DFT results

La2Mg3Ge3 (R-3m); DFT-r2SCAN; net moment 0.00 μB/atom
RbBaLuSeO6 (F-43m); DFT-r2SCAN; bulk modulus 146 GPa
VB2O4 (P21/c); r2SCAN+U; energy of formation -2.43 eV/atom
Cu2Y2O5 (Pmmn); r2SCAN+U; volume 13.9 Å³/atom; vs lab value: Cu2Y2O5 (Pna21): volume = 13.14 Å³/atom (diffraction)
PtCoBaO4 (P-1); r2SCAN+U; computed least direct gap 0.52 eV
gamma-Mg2SiO4; HSEsol; computed band gap 7.10 eV; vs lab value: Mg2SiO4 (Pnma): optical gap = 8.4 eV (optical absorption and reflectivity)
Mn3Ni2Be20Al5 (Cmc21); DFT-r2SCAN; bulk modulus 132 GPa
Pd3Ni2 (I4/mmm); DFT-r2SCAN; density 10.86 g/cm³; energy above competing phases 27 meV/atom; cohesive energy 4.31 eV/atom; states at Fermi level 1.05 per eV per atom
Au2Sr3O4 (Pmmn); DFT-r2SCAN; energy of formation -1.88 eV/atom
Fe5Mn2(0 1 1) (P-1); DFT-r2SCAN; work function 4.59 eV
TiZn4O5 (Pmn21); r2SCAN+U; computed least direct gap 0.81 eV
Ga3MnO6 (P-1); r2SCAN+U; energy of formation -2.12 eV/atom
Co2Zr2TaN5 (P-3m1); DFT-r2SCAN; volume 12.9 Å³/atom
ZrW2B6 (R-3m); DFT-r2SCAN; shear modulus 233 GPa; Young's modulus 555 GPa
CoMnB2 (Pmc21); DFT-r2SCAN; bulk modulus 257 GPa
Fe7Sb10O18Br8 (P-1); r2SCAN+U+rVV10; volume 18.8 Å³/atom; vs lab value: volume = 18.91 Å³/atom (293 K, diffraction)
MnCoSe3 (P1); r2SCAN+rVV10; largest atomic moment 4.42 μB; magnetisation 0.13 T; size of the spin polarisation at Fermi level 93 %; lead of parallel spins over the best other order -18 meV per magnetic atom
Os8Ta36C35 (P-3), no spin; DFT-r2SCAN; density 15.33 g/cm³; cohesive energy 8.39 eV/atom; states at Fermi level 0.339 per eV per atom
CaMnP2O8(1 1 -1) (C2/m); r2SCAN+U; surface energy 0.97 J/m2
HgAs4 (P21/c); r2SCAN+rVV10; volume 25.2 Å³/atom
Co3Cr3C (Fd-3m); DFT-r2SCAN; energy of formation 0.15 eV/atom
Ru3TiB2 (P21/m); DFT-r2SCAN; energy of formation -0.46 eV/atom
MoGeBi (Pnma); r2SCAN+rVV10; density 9.84 g/cm³; energy above competing phases 401 meV/atom; cohesive energy 3.92 eV/atom; states at Fermi level 0.54 per eV per atom
Co2SrGeO6 (P63/m); DFT-r2SCAN; density 5.10 g/cm³; energy above competing phases -24 meV/atom; cohesive energy 5.16 eV/atom
B2N2Se (P1); DFT-r2SCAN; energy of formation -1.08 eV/atom
V3O5 (C2/c); r2SCAN+U; density 3.99 g/cm³; energy above competing phases 106 meV/atom; vs lab value: V3O5 (low-temperature phase, P2/c): density = 4.72 g/cm³ (298 K, calculated from X-ray cell)
VBeCsS3 (R3m); DFT-r2SCAN; volume 20.3 Å³/atom
Li3BP2O8 (C2/c); DFT-r2SCAN; volume 10.2 Å³/atom; vs lab value: Li3BP2O8 (P-1): volume = 9.97 Å³/atom (293 K, diffraction)
FeCN3H6S2 (P-1); DFT-HSE06; computed least direct gap 3.06 eV
MoScO2 (P-3); DFT-r2SCAN; density 6.03 g/cm³; energy above competing phases 185 meV/atom; cohesive energy 6.46 eV/atom; states at Fermi level 0.20 per eV per atom
NiAgPS4 (Pnma); r2SCAN+rVV10; volume 18.5 Å³/atom
K5BaNb6O18 (Immm); r2SCAN+DMFT at 600 K, paramagnetic; mass enhancement by DMFT 1.07; paramagnet's gap by DMFT 0.0 eV